{"compound": "VPt(110) slab", "space_group": "P4/mmm, #123", "system": "5.7 Å film", "method": "MACE-MPA-0 (machine-learned potential)", "surface energy [J/m²]": 2.45}
{"compound": "W3Mo5", "space_group": "Im-3m", "system": "neutral Mo vacancy (next to 8 Mo), 32-atom cell, W-rich", "method": "PET-MAD-S 1.6 (machine-learned potential)", "energy of formation [eV]": 2.62}
{"compound": "CaMn4Ge6", "space_group": "I-42m, #121", "method": "PBEsol", "theoretical E_gap [eV]": 0.00}
{"compound": "HfSnGe2O8", "space_group": "Cmmm, #65", "system": "sulfur on the oxygen site (S_O) (next to 2 Ge and 1 Hf), 1 in 32", "method": "HISS", "theoretical maximum gap around the Fermi energy [eV]": 3.794, "theoretical energy gap between occupied and unoccupied states [eV]": 3.794}
{"compound": "CaPdMnGe2(100) slab", "space_group": "I-4m2, #119", "system": "8.3 Å film", "method": "r2SCAN+rVV10", "remark": "doubtful", "spin polarization near the Fermi level [%]": -10.54}
{"compound": "L12 Ni3Al", "method": "PBEsol", "density of electronic states g(E) within roughly 0.4 eV on either side of the Fermi level [states/eV per atom]": 0.955, "maximum local spin moment [Bohr magnetons]": 0.252, "experiment": "ordered moment = 0.075 μB (cubic Cu3Au type (L1_2), for Ni, magnetisation)"}
{"compound": "Ba2Y2Te3SeH2", "space_group": "Fmmm", "method": "PBEsol", "heat of formation [eV/atom]": -1.32}
{"compound": "ZrSe2Br2", "space_group": "P-1, #2", "system": "isolated sheet, 1 layer", "method": "HSE06+D3", "theoretical E_gap [eV]": 2.32}
{"compound": "BaMgPt2Al(100) slab", "space_group": "I-4m2, #119", "system": "4.3 Å film", "method": "MVS", "work function [eV]": 2.50}
{"compound": "SrAu2SnS4(100) slab", "space_group": "I222, #23", "system": "6.5 Å film", "method": "r2SCAN", "ionisation energy [eV]": 6.04}
{"compound": "Ta5Si3", "space_group": "Fmmm, #69", "method": "mBEEF", "density of electronic states g(E) within roughly 0.4 eV on either side of the Fermi level [states/eV per atom]": 0.350}
{"compound": "ordered Ge0.0625Si0.9375", "space_group": "R3, #146", "system": "antimony on the silicon site (Sb_Si) (site 5 of 7), 1 in 30", "method": "HSE06", "density of electronic states g(E) within roughly 0.4 eV on either side of the Fermi level [states/eV per atom]": 0.162}
{"compound": "YScCu", "space_group": "P4/nmm", "system": "neutral Y-on-Sc antisite, 24-atom cell", "method": "HSE06", "density of electronic states g(E) within roughly 0.4 eV on either side of the Fermi level [states/eV per atom]": 0.867}
{"compound": "MgAgPdZn", "space_group": "Pmmm, #47", "method": "LDA (VWN)", "remark": "doubtful: it includes the strain energy of another functional's geometry", "excess enthalpy over a mechanical mixture of P4/mmm MgAg2Zn and P4/mmm MgPd2Zn [meV atom⁻¹]": 21.09}
{"compound": "Li2TiO3(010) slab", "space_group": "C2/c, #15", "system": "4.3 Å film", "method": "HSEsol", "theoretical lowest direct band-gap energy E_dir [eV]": 3.808}
{"compound": "Ba2CaMg3", "space_group": "P4/mmm, #123", "method": "HSE06", "bulk elastic modulus [GPa]": 18}